PbFCl-type LaSF by GW (G₀W₀@PBE) -> calculated smallest valence-to-conduction band gap at the same k-point 2.675 eV; vs measured: band gap 2.71 eV (powder, diffuse reflectance)
ZnGaAlSe4 (#82) by DFT-PBEsol -> calculated smallest valence-to-conduction band gap at the same k-point 1.875 eV
UGeSe (#139), +0.5% axial strain in the [001] direction by DFT-PBEsol -> mean transverse strain ε_trans -0.087 %
TiCoCu (#107), at p = 2.5 GPa by DFT-r2SCAN -> a-axis length 3.053 Å, c-axis lattice parameter 8.086 Å, density 7.508 g/cm³, mean nearest-neighbour (NN) spacing 2.515 Å, shortest center-to-vertex distance in the Cu coordination polyhedron 2.543 Å, distance from Cu to its farthest first-shell neighbor 2.699 Å